Calculated properties

With PBEsol, we obtain for Ti₂NbHfC₄ (Cmmm, orthorhombic) a bulk resistivity at room temperature of 18 μΩ cm.
With HSE06, we obtain for In₂SrBa₂As₄ (C2/m, monoclinic) an average nearest-neighbor distance for arsenic atoms of 2.659 angstrom.
With PET-OMat-S (machine-learned potential), we obtain for InLa₂MgN (P4/mmm, tetragonal) (remark: without LO-TO splitting) a highest-frequency Γ mode without LO–TO splitting of 303 cm⁻¹.
With HSE06, we obtain for B2 CuPd (under biaxial strain of -1.5% in the (111) plane) a calculated band gap Eg of 0.0 eV. In experiments on unstrained CuPd (Pm-3m), the band gap is 0 eV (metallic, no gap).
Calculations on ZnCs₂F₄ (I4/mmm, tetragonal) with r2SCAN (remark: doubtful) yield a harmonic average of the effective mass of holes over crystal directions of 4.848 m0.
Calculations on Pt₂ZrSe₄Te₂ (P-3m1, trigonal) with mTASK yield a N(E) within ~0.2 eV of EF of 0.175 states/eV per atom.
With MACE-MPA-0 (machine-learned potential), we obtain for Rh2ZnB2 (I4/mmm) (remark: doubtful: it relaxed to a cell whose proportions differ from the given one's by over 8%) an elastic stiffness coefficient c44 of 84.39 GPa, a Poisson's ratio (Voigt–Reuss–Hill average) of 0.320, a polycrystalline longitudinal sound velocity of 5.182 km s⁻¹, an aggregate shear-wave velocity VS of 2.668 km s⁻¹ and a ΘD (elastic) of 397.1 K.
With LDA, we obtain for MgBaC₂O₆ (R-3, rhombohedral) a calculated band gap Eg of 4.1 eV.
With HISS, we obtain for MgCu₂GeS₂Te₂ (Fmm2, orthorhombic) a calculated band gap Eg of 1.5 eV.
With r2SCAN, we obtain for GaZnIrSr (R3m, rhombohedral) (remark: doubtful) a ħω_p,c of 1.462 eV and a ρλ along the c-axis of 89.91 10⁻¹⁶ Ω m².
Calculations on ZnCdMgTeSe₂ (C2, monoclinic) with PET-MAD-S 1.6 (machine-learned potential) yield a Voigt–Reuss–Hill shear modulus of 18.84 GPa, an aggregate Young's modulus Y (VRH) of 49.85 GPa, a largest normal-mode wavenumber at the simulation cell's Brillouin-zone center of 302.2 cm⁻¹, a ΔH_mix relative to MgCdZnSe₃ (Imm2) and MgCdZnTe₃ (Imm2) of 9.313 meV per atom, a Poisson's ratio (Voigt–Reuss–Hill average) of 0.323 and a polycrystalline longitudinal sound velocity of 3.857 km s⁻¹.
With SCAN, we obtain for CaAgInSi2 (I-4m2) (remark: doubtful: it includes the strain energy of another functional's geometry) a ΔEf of -0.2 eV atom⁻¹.
Calculations on PtSnS₂TeSe (C2/m, monoclinic) (uniaxial strain ε = +1.2% along [010]) with rVV10 yield a lowest Γ-point phonon frequency excluding acoustic modes (imaginary reported as negative) of 60.89 cm⁻¹.
With r2SCAN+D3(BJ)-ATM, we obtain for orthorhombic perovskite NbKO₃ (sheared by +2.25% between the [001] and [100] axes) a lowest Γ-point phonon frequency excluding acoustic modes (imaginary reported as negative) of 141.0 cm⁻¹, an orientationally averaged electronic relative permittivity εr,∞ of 4.906 and a zero-frequency electronic refractive index (directional average) of 2.215. When unstrained NbKO3 (Amm2) is measured, the electronic permittivity is 4.69 and the refractive index is 2.33 (at 633 nm).
Calculations on ScCu2Ga4 (R-3m) with PBEsol yield an atomic volume of 15 Å3/atom.
Calculations on HfZrSe2Te2 (Pm) with rVV10 yield an atomic volume of 29 Å3/atom.